With HSE06, we obtain for ZnWN2 [P6_3/mmc, #194] a volume of 9.8 Å³/atom. With r2SCAN, we obtain for the (10-10) facet of Cu2InGaO4 [P-3m1, #164] a surface energy of 0.68 J/m2. With r2SCAN, we obtain for Ba16Pt8O23Se [Amm2, #38] an energy of formation of -2.12 eV/atom. Calculations on HfAl4C4 [P6_3mc, #186] with r2SCAN yield a net moment of 0.00 μB/atom. Calculations on the (0001) facet of CaHg2Cd2O4(OH)Cl [R-3m, #166] with HSE06, as a correction to r2SCAN+rVV10 yield an ionisation energy by HSE06 of 8.67 eV and an electron affinity by HSE06 at the most stable face of 6.11 eV. As measured, Nd2O2S (P-3m1) has a formation enthalpy of -1734 kJ/mol (powder, average of compiled experimental values). With r2SCAN, we obtain for Nd2O2S [P-3m1] an energy of formation of -3.38 eV/atom. Calculations on BaSrO2 [R-3m, #166] with DD-r2SCANH with spin-orbit coupling yield an excess of the least direct gap over the band gap by DD-r2SCANH of 0.00 eV. With r2SCAN, we obtain for Bi3NbO8 [P-1, #2] an energy of formation of -1.69 eV/atom. With PBEsol, we obtain for Mo6Co5Si2 [C2/m, #12] a calculated band gap of 0.00 eV. Calculations on neutral V_O in Sr6MgFe2WO14 [P4/n, #85] with r2SCAN+U yield a change of the net moment by a vacancy of 2 μB. With r2SCAN, we obtain for the (101) surface of Ti4ON [I41md] a surface energy of 1.93 J/m2. With HSE06, we obtain for NaNbN2 [P2/c, #13] a calculated least direct gap of 2.67 eV and a calculated band gap with spin-orbit coupling of 2.24 eV.